Calculated properties

We ran revPBE+D3 on skutterudite rhodium triarsenide and found that its theoretical band gap is 0.00 eV.
When rhombohedral bismuth iodide (on the r2SCAN+rVV10 structure) is calculated with B3LYP (remark: it relaxed far from the starting structure), the theoretical band gap is 3.45 eV. As measured, it has a band gap of 1.73 eV (hexagonal, 298 K).
When orthorhombic Ag2SO4 [Fddd] is calculated with MS2, the theoretical band gap is 1.31 eV. Experimentally, it has an optical gap of 3.86 eV (at room temperature, by diffuse reflectance, on a polycrystalline sample).
When rock-salt gadolinium arsenide is calculated with HSE06+D3, the theoretical band gap is 0.00 eV.
When jalpaite (Ag<sub>3</sub>CuS<sub>2</sub>) (on the r2SCAN structure) is calculated with r2SCANh, the theoretical band gap is 1.01 eV. As measured, Ag3CuS2 (I41/amd) has a band gap of 1.05 eV (tetragonal, 298 K, direct, approximate value).
When quicklime (on the r2SCAN structure) is calculated with G0W0@PBE, the theoretical band gap is 6.21 eV. In experiments on it, the band gap is 7.0 eV (NaCl type, approximate value).
We ran DD-RSH-CAM with spin-orbit coupling on chalcopyrite copper gallium selenide (on the r2SCAN structure) and found that its theoretical band gap is 1.80 eV. In experiments on CuGaSe2 (I-42d), the band gap is 1.7 eV (chalcopyrite, 298 K).
We ran HSE06+D3 on YbPO4 [I41/amd] and found that its theoretical band gap is 4.73 eV.
We ran HSE on rhombohedral sodium indate [R-3m] and found that its theoretical band gap is 3.60 eV. When it is measured, the optical gap is 3.85 eV (from a Tauc plot, at an unstated temperature, by diffuse reflectance, on a powder).
We ran HSE06+D3 on orthorhombic potassium metavanadate [Pbcm] and found that its theoretical band gap is 4.80 eV. Experimentally, it has a band gap of 3.1 eV (powder, 295 K, diffuse reflectance).
We ran r2SCANh on tetragonal terbium vanadate [I4<sub>1</sub>/amd] (remark: 4f levels left out) and found that its theoretical band gap is 4.26 eV.
We ran an optimally tuned hybrid with spin-orbit coupling on orthorhombic KV<sub>2</sub>O<sub>4</sub>(IO<sub>3</sub>)<sub>3</sub> [Ima2] (on the r2SCAN structure) and found that its theoretical band gap is 3.42 eV.
We ran revTPSS on NaBaP3O9 [P212121] and found that its theoretical band gap is 5.76 eV.
We ran GGA-PBE on FePS3 [C2/m] and found that its theoretical band gap is 0.58 eV.
When cubic thallium vanadium sulfide [I-43m] is calculated with r2SCAN-L, the theoretical band gap is 2.06 eV. In the lab, it shows a band gap of 1.76 eV (cubic, photoconductivity).
When triclinic Na<sub>2</sub>Be<sub>4</sub>(B<sub>2</sub>O<sub>5</sub>)(BO<sub>3</sub>)<sub>2</sub> [P1] is calculated with rev-vdW-DF2, the theoretical band gap is 4.90 eV.
When post-perovskite CaPtO<sub>3</sub> is calculated with HSE06, corrected for spin-orbit coupling, the theoretical band gap is 3.22 eV.
We ran optB86b-vdW on mercury indium sulfide thiospinel and found that its theoretical band gap is 0.35 eV. In experiments on it, the band gap is 2.0 eV (spinel).
When orthorhombic RbSb [P2<sub>1</sub>2<sub>1</sub>2<sub>1</sub>] (on the r2SCAN+rVV10 structure) is calculated with LAK, the theoretical band gap is 0.91 eV. Experimentally, it has a band gap of 0.88 eV.
When half-Heusler YNiSb (on the r2SCAN structure) is calculated with LC-ωPBE, the theoretical band gap is 4.01 eV.
We ran B3LYP on cubic cobalt monoxide [Fm-3m] and found that its theoretical band gap is 3.62 eV.
We ran PBE0 on PbO [P4/nmm] and found that its theoretical band gap is 3.22 eV. Experimentally, it has a band gap of 1.92 eV (α-PbO litharge, tetragonal).
We ran HSEsol on 1T-vanadium diselenide and found that its theoretical band gap is 0.00 eV.
We ran CAM-B3LYP on cadmium ferrite (CdFe<sub>2</sub>O<sub>4</sub>) (on the r2SCAN+U structure) and found that its theoretical band gap is 6.52 eV. When it is measured, the band gap is 2.3 eV (n-type electrode).
When orthorhombic Ba<sub>4</sub>B<sub>11</sub>O<sub>20</sub>F [Cmc2<sub>1</sub>] (on the r2SCAN structure) is calculated with HSE, the theoretical band gap is 6.69 eV.
When DyAs [Fm-3m] is calculated with vdW-DF2 (remark: 4f levels left out), the theoretical band gap is 0.00 eV.
We ran MS2 on cubic zirconium dioxide and found that its theoretical band gap is 3.69 eV. As measured, it has a band gap of 5.8 eV (cubic fluorite, indirect).
When cubic barium yttrium tantalate [Fm-3m] is calculated with r2SCANh, the theoretical band gap is 4.85 eV. In experiments on Ba2YTaO6 (Fm-3m), the band gap is 4.6 eV (powder, diffuse reflectance).
We ran HSE on cubic silicon diarsenide and found that its theoretical band gap is 0.00 eV.
When orthorhombic KAg<sub>11</sub>V<sub>4</sub>O<sub>16</sub> [Pbca] is calculated with r2SCANh, the theoretical band gap is 1.97 eV.
We ran CAM-B3LYP on monoclinic Ba<sub>2</sub>B<sub>6</sub>O<sub>9</sub>(OH)<sub>4</sub> [P2<sub>1</sub>] (on the r2SCAN structure) and found that its theoretical band gap is 10.44 eV.
When tetragonal RuIn<sub>3</sub> [P4<sub>2</sub>/mnm] (on the r2SCAN structure) is calculated with B3LYP, the theoretical band gap is 0.97 eV.